Computed values

Within EAM (force field), L10 AuCu (P4/mmm) (-1% uniaxial strain along [110]) is found to have a volume of 14 A^3/atom. Experiment gives unstrained AuCu (P4/mmm) a volume of 14.39 Å³/atom (diffraction).